[PBEsol] AlGaIn2N4 in P-42m: elastic constant C13 = 133.7 GPa, elastic constant C33 = 222.7 GPa, elastic constant C44 = 107.8 GPa, Poisson's ratio νH in the Hill approximation = 0.298, estimated Vickers hardness (empirical correlation) = 11.47 GPa, polycrystalline longitudinal sound velocity = 6.582 km s⁻¹
[PBEsol] AlRuTi2 in P4/mmm, on the lattice of Ti2RuCu: elastic constant C13 = 180.3 GPa, elastic constant C33 = 239.3 GPa, elastic constant C44 = 95.33 GPa, Drude plasma energy ħω_p averaged over directions = 3.782 eV, ωp (basal plane) = 4.099 eV, c-axis unscreened plasma energy = 3.053 eV
[PBEsol] TaWCSi in P3m1: elastic constant C13 = 186.7 GPa, elastic constant C33 = 489.8 GPa, elastic constant C44 = 187.1 GPa, Drude plasma energy ħω_p averaged over directions = 4.076 eV, ωp (basal plane) = 3.970 eV, c-axis unscreened plasma energy = 4.278 eV
[PBEsol] CuGa2 in P-3m1: elastic constant C13 = 68.78 GPa, elastic constant C33 = 208.2 GPa, elastic constant C44 = 50.11 GPa, Poisson's ratio νH in the Hill approximation = 0.339, polycrystalline longitudinal sound velocity = 4.246 km s⁻¹, isotropic aggregate VS = 2.096 km s⁻¹
[PBEsol] TaNbCN in P3m1: elastic constant C13 = 195.0 GPa, elastic constant C33 = 706.9 GPa, elastic constant C44 = 212.1 GPa, Drude plasma energy ħω_p averaged over directions = 4.969 eV, ωp (basal plane) = 5.262 eV, c-axis unscreened plasma energy = 4.323 eV
[r2SCAN] lutecium in P63/mmc: elastic constant C13 = 20.14 GPa, elastic constant C33 = 90.10 GPa, elastic constant C44 = 27.71 GPa, Drude plasma energy ħω_p averaged over directions = 4.094 eV, ωp (basal plane) = 3.411 eV, c-axis unscreened plasma energy = 5.197 eV; vs experiment: C13 28.3 GPa (hcp, single crystal, 77.2 K), C33 81.83 GPa (hcp, single crystal, 198 K), C44 26.79 GPa (hcp, single crystal, 300 K, adiabatic)
[PBEsol] NbSiC2 in P-4m2: elastic constant C13 = 150.1 GPa, elastic constant C33 = 318.0 GPa, elastic constant C44 = 53.54 GPa, Poisson's ratio νH in the Hill approximation = 0.393, polycrystalline longitudinal sound velocity = 7.248 km s⁻¹, isotropic aggregate VS = 3.044 km s⁻¹
[PBEsol] VTaC in P3m1: elastic constant C13 = 131.2 GPa, elastic constant C33 = 475.4 GPa, elastic constant C44 = 98.49 GPa, Drude plasma energy ħω_p averaged over directions = 2.579 eV, ωp (basal plane) = 2.515 eV, c-axis unscreened plasma energy = 2.703 eV
[PBEsol] TiHfC in R3m: elastic constant C13 = 72.64 GPa, elastic constant C33 = 231.1 GPa, elastic constant C44 = 58.18 GPa, Drude plasma energy ħω_p averaged over directions = 3.741 eV, ωp (basal plane) = 4.015 eV, c-axis unscreened plasma energy = 3.124 eV
[PBEsol] PtMo2W in P4/mmm: elastic constant C13 = 249.1 GPa, elastic constant C33 = 391.5 GPa, elastic constant C44 = 193.1 GPa, Drude plasma energy ħω_p averaged over directions = 7.697 eV, ωp (basal plane) = 7.565 eV, c-axis unscreened plasma energy = 7.956 eV
[PBEsol] zinc silicon nitride in P3m1, -2% biaxial strain in the (0001) plane: elastic constant C13 = 105.7 GPa, elastic constant C33 = 446.6 GPa, elastic constant C44 = 72.75 GPa, ΔE vs. the undeformed cell = 11.81 meV per atom, mean in-plane normal stress in the tension-positive convention = -8.706 GPa, Poisson's ratio νH in the Hill approximation = 0.295
[PBEsol] hcp Y in P63/mmc: elastic constant C13 = 24.14 GPa, elastic constant C33 = 83.79 GPa, elastic constant C44 = 26.02 GPa, Poisson's ratio νH in the Hill approximation = 0.239, polycrystalline longitudinal sound velocity = 4.064 km s⁻¹, isotropic aggregate VS = 2.381 km s⁻¹; vs experiment: C13 21 GPa (hcp, single crystal, 300 K), C33 76.9 GPa (hcp, single crystal, 300 K), C44 24.31 GPa (hcp, single crystal, 300 K), Poisson's ratio 0.24 (polycrystal, 298 K), longitudinal speed of sound 4.3 km/s, transverse speed of sound 2420 m/s (α)
[PBEsol] AgAl3 in P4/mmm, on the lattice of Ru3Ag: elastic constant C13 = 113.0 GPa, elastic constant C33 = 248.8 GPa, elastic constant C44 = 71.06 GPa, Drude plasma energy ħω_p averaged over directions = 9.152 eV, ωp (basal plane) = 9.868 eV, c-axis unscreened plasma energy = 7.517 eV
[PBEsol] alpha-Ti in P63/mmc, at 15 GPa: elastic constant C13 = 126.8 GPa, elastic constant C33 = 265.9 GPa, elastic constant C44 = 37.63 GPa, Poisson's ratio νH in the Hill approximation = 0.378, polycrystalline longitudinal sound velocity = 6.553 km s⁻¹, isotropic aggregate VS = 2.902 km s⁻¹; vs experiment: Ti (P63/mmc) at ambient pressure: C33 180.7 GPa (single crystal), longitudinal speed of sound 6070 m/s (298 K), transverse speed of sound 3125 m/s, or 3.125 km/s (298 K); Ti (alpha, hcp, P63/mmc) at ambient pressure: Poisson's ratio 0.33 (commercially pure); Ti (hcp, P63/mmc) at ambient pressure: C13 69 GPa (single crystal, 298 K), C44 46.7 GPa (single crystal, 298 K)
[PBEsol] AlZrC2 in R-3m: elastic constant C13 = 128.6 GPa, elastic constant C33 = 312.5 GPa, elastic constant C44 = 52.06 GPa, Drude plasma energy ħω_p averaged over directions = 5.621 eV, ωp (basal plane) = 5.831 eV, c-axis unscreened plasma energy = 5.174 eV
[PBEsol] 3R-CaGe2 in R-3m: elastic constant C13 = 25.77 GPa, elastic constant C33 = 116.3 GPa, elastic constant C44 = 41.45 GPa, Poisson's ratio νH in the Hill approximation = 0.202, polycrystalline longitudinal sound velocity = 5.009 km s⁻¹, isotropic aggregate VS = 3.061 km s⁻¹
[PBEsol] ε-zirconium(II) hydride in I4/mmm: elastic constant C13 = 113.8 GPa, elastic constant C33 = 158.8 GPa, elastic constant C44 = 36.26 GPa, Poisson's ratio νH in the Hill approximation = 0.386, polycrystalline longitudinal sound velocity = 5.702 km s⁻¹, isotropic aggregate VS = 2.457 km s⁻¹
[PBEsol] Al2RhTa in P4/mmm: elastic constant C13 = 140.8 GPa, elastic constant C33 = 237.6 GPa, elastic constant C44 = 115.6 GPa, Drude plasma energy ħω_p averaged over directions = 5.259 eV, ωp (basal plane) = 5.747 eV, c-axis unscreened plasma energy = 4.115 eV
[PBEsol] WAlC2 in P3m1: elastic constant C13 = 143.4 GPa, elastic constant C33 = 275.3 GPa, elastic constant C44 = 54.17 GPa, Drude plasma energy ħω_p averaged over directions = 3.481 eV, ωp (basal plane) = 3.362 eV, c-axis unscreened plasma energy = 3.708 eV
[PBEsol] L10 titanium monoaluminide: elastic constant C13 = 91.58 GPa, elastic constant C33 = 175.1 GPa, elastic constant C44 = 120.3 GPa, Poisson's ratio νH in the Hill approximation = 0.254, polycrystalline longitudinal sound velocity = 7.391 km s⁻¹, isotropic aggregate VS = 4.246 km s⁻¹; vs experiment: TiAl (γ, P4/mmm): Poisson's ratio 0.238
[PBEsol] GaYScN3 in P3m1: elastic constant C13 = 100.2 GPa, elastic constant C33 = 378.1 GPa, elastic constant C44 = 79.19 GPa, Poisson's ratio νH in the Hill approximation = 0.319, polycrystalline longitudinal sound velocity = 7.180 km s⁻¹, isotropic aggregate VS = 3.705 km s⁻¹
[PBEsol] TiVCN in P3m1: elastic constant C13 = 152.3 GPa, elastic constant C33 = 633.3 GPa, elastic constant C44 = 101.8 GPa, Drude plasma energy ħω_p averaged over directions = 3.331 eV, ωp (basal plane) = 2.780 eV, c-axis unscreened plasma energy = 4.222 eV
[PBEsol] α-MoB2 in P6/mmm, on the lattice of NbB2: elastic constant C13 = 199.6 GPa, elastic constant C33 = 323.4 GPa, elastic constant C44 = 127.3 GPa, Drude plasma energy ħω_p averaged over directions = 7.965 eV, ωp (basal plane) = 7.535 eV, c-axis unscreened plasma energy = 8.762 eV
[PBEsol] rutile GeO2 in P42/mnm, at 8 GPa: elastic constant C13 = 195.8 GPa, elastic constant C33 = 580.0 GPa, elastic constant C44 = 154.8 GPa, Poisson's ratio νH in the Hill approximation = 0.282; vs experiment: GeO2 (P42/mnm) at ambient pressure: C13 187.4 GPa (single crystal, ultrasonics), C33 599.4 GPa (single crystal, ultrasonics); GeO2 (rutile structure, P42/mnm) at ambient pressure: C44 161.5 GPa (298 K); GeO2 (tetragonal, P42/mnm) at ambient pressure: Poisson's ratio 0.26